crystal & symmetry & functional & volume [Å³/atom] & expt. \\
\hline
MoO & P42/mmc & r²SCAN+U & 14.3 & - \\
LiAlO2 & Ia-3d & DFT (r2SCAN) & 12.2 & LiAlO2 (P41212): volume = 10.52 Å³/atom (diffraction) \\
MgHf2N3 & Immm & DFT (r2SCAN) & 11.2 & - \\
BaPbW2O8 & I-4 & r²SCAN+rVV10 & 15.6 & - \\
KZnGaAs2 & Pnma & HSE06+D3 & 21.9 & - \\
Zn4(NH2)4ClF3 & Cm & DFT (r2SCAN) & 13.5 & - \\
Nb3SiC & Cmcm & DFT (r2SCAN) & 14.4 & - \\
Ti3N & P6322 & DFT (r2SCAN) & 13.8 & - \\
Zr2Mo3Tc4Pb & P4/mmm & DFT-PBEsol & 17.0 & - \\
ZnBe3Te4 & I-42m & DFT (r2SCAN) & 24.0 & - \\
SrCu10O6 & Pnna & r²SCAN+U & 14.0 & - \\
Fe5Co5Al6Si4 & I-4 & DFT (r2SCAN) & 10.7 & - \\
GeV2O6 & C2/m & r²SCAN+U & 10.1 & - \\
Mg3Zr12N16 & R-3m & DFT (r2SCAN) & 12.0 & - \\
Mg2Sn3O8 & P63mc & hybrid DFT (HSE06) & 12.1 & - \\
CdTiO3 & Pnma & DFT (r2SCAN) & 11.0 & CdTiO3 (Pna21): volume = 11.03 Å³/atom (diffraction) \\